Simulation summary

[r²SCAN+rVV10] orthorhombic CsGd₂AgS₄ in Cmcm (remark: without scattering by spins): r2SCAN phonon thermal conductivity in the a direction at room temperature from Boltzmann transport theory = 3.13 W/(m K), b-axis lattice thermal conductivity at room temperature from the Boltzmann transport equation with r2SCAN = 1.92 W/(m K), c-axis lattice thermal conductivity at room temperature from the Boltzmann transport equation with r2SCAN = 1.98 W/(m K), isotopically pure average lattice thermal conductivity at room temperature (r2SCAN, BTE) = 2.35 W/(m K), highest principal lattice thermal conductivity (LTC) at room temperature from an r2SCAN phonon BTE calculation = 3.13 W/(m K)
[r2SCAN] vysotskite (PdS) in P4₂/m: r2SCAN phonon thermal conductivity in the a direction at room temperature from Boltzmann transport theory = 23.61 W/(m K), b-axis lattice thermal conductivity at room temperature from the Boltzmann transport equation with r2SCAN = 23.61 W/(m K), c-axis lattice thermal conductivity at room temperature from the Boltzmann transport equation with r2SCAN = 18.15 W/(m K), thermal-conductivity-weighted median phonon mean free path at room temperature from r2SCAN BTE calculations = 151.0 nm, isotopically pure average lattice thermal conductivity at room temperature (r2SCAN, BTE) = 23.87 W/(m K), four-phonon scattering fraction for heat-carrying modes at room temperature from the Boltzmann transport equation with r2SCAN = 14.0 %
[r²SCAN+D4] trigonal WSeS in P-3m1: r2SCAN phonon thermal conductivity in the a direction at room temperature from Boltzmann transport theory = 81.62 W/(m K), b-axis lattice thermal conductivity at room temperature from the Boltzmann transport equation with r2SCAN = 81.62 W/(m K), c-axis lattice thermal conductivity at room temperature from the Boltzmann transport equation with r2SCAN = 1.86 W/(m K), four-phonon scattering fraction for heat-carrying modes at room temperature from the Boltzmann transport equation with r2SCAN = 2.0 %, thermal-conductivity-weighted median phonon mean free path at room temperature from r2SCAN BTE calculations = 200.2 nm, isotopically pure average lattice thermal conductivity at room temperature (r2SCAN, BTE) = 59.42 W/(m K)
[r2SCAN] chalcopyrite ZnSnP₂: r2SCAN phonon thermal conductivity in the a direction at room temperature from Boltzmann transport theory = 37.97 W/(m K), b-axis lattice thermal conductivity at room temperature from the Boltzmann transport equation with r2SCAN = 37.97 W/(m K), c-axis lattice thermal conductivity at room temperature from the Boltzmann transport equation with r2SCAN = 38.88 W/(m K), thermal-conductivity-weighted median phonon mean free path at room temperature from r2SCAN BTE calculations = 411.2 nm, isotopically pure average lattice thermal conductivity at room temperature (r2SCAN, BTE) = 43.74 W/(m K), four-phonon scattering fraction for heat-carrying modes at room temperature from the Boltzmann transport equation with r2SCAN = 14.2 %; vs measured: thermal conductivity = 4.2 W/(m K) (polycrystal, 300 K, flash thermal diffusivity)
[r²SCAN+rVV10] MgCdZnAs2 in P21/m: r2SCAN phonon thermal conductivity in the a direction at room temperature from Boltzmann transport theory = 1.02 W/(m K), b-axis lattice thermal conductivity at room temperature from the Boltzmann transport equation with r2SCAN = 1.53 W/(m K), c-axis lattice thermal conductivity at room temperature from the Boltzmann transport equation with r2SCAN = 0.95 W/(m K), thermal-conductivity-weighted median phonon mean free path at room temperature from r2SCAN BTE calculations = 10.8 nm, isotopically pure average lattice thermal conductivity at room temperature (r2SCAN, BTE) = 1.17 W/(m K), four-phonon scattering fraction for heat-carrying modes at room temperature from the Boltzmann transport equation with r2SCAN = 13.9 %
[r²SCAN+rVV10] orthorhombic In₅As₃S₃ in Pmm2: r2SCAN phonon thermal conductivity in the a direction at room temperature from Boltzmann transport theory = 6.33 W/(m K), b-axis lattice thermal conductivity at room temperature from the Boltzmann transport equation with r2SCAN = 2.32 W/(m K), c-axis lattice thermal conductivity at room temperature from the Boltzmann transport equation with r2SCAN = 3.33 W/(m K), thermal-conductivity-weighted median phonon mean free path at room temperature from r2SCAN BTE calculations = 65.4 nm, isotopically pure average lattice thermal conductivity at room temperature (r2SCAN, BTE) = 4.01 W/(m K), four-phonon scattering fraction for heat-carrying modes at room temperature from the Boltzmann transport equation with r2SCAN = 32.5 %
[r2SCAN] pyrochlore La₂Hf₂O₇: r2SCAN phonon thermal conductivity in the a direction at room temperature from Boltzmann transport theory = 2.75 W/(m K), b-axis lattice thermal conductivity at room temperature from the Boltzmann transport equation with r2SCAN = 2.75 W/(m K), c-axis lattice thermal conductivity at room temperature from the Boltzmann transport equation with r2SCAN = 2.75 W/(m K), thermal-conductivity-weighted median phonon mean free path at room temperature from r2SCAN BTE calculations = 19.6 nm, isotopically pure average lattice thermal conductivity at room temperature (r2SCAN, BTE) = 2.75 W/(m K), four-phonon scattering fraction for heat-carrying modes at room temperature from the Boltzmann transport equation with r2SCAN = 16.0 %
[r2SCAN] orthorhombic CuHgInTe₃ in C222₁ (remark: without scattering by electrons): r2SCAN phonon thermal conductivity in the a direction at room temperature from Boltzmann transport theory = 1.09 W/(m K), b-axis lattice thermal conductivity at room temperature from the Boltzmann transport equation with r2SCAN = 1.72 W/(m K), c-axis lattice thermal conductivity at room temperature from the Boltzmann transport equation with r2SCAN = 1.83 W/(m K), isotopically pure average lattice thermal conductivity at room temperature (r2SCAN, BTE) = 1.56 W/(m K), highest principal lattice thermal conductivity (LTC) at room temperature from an r2SCAN phonon BTE calculation = 1.83 W/(m K)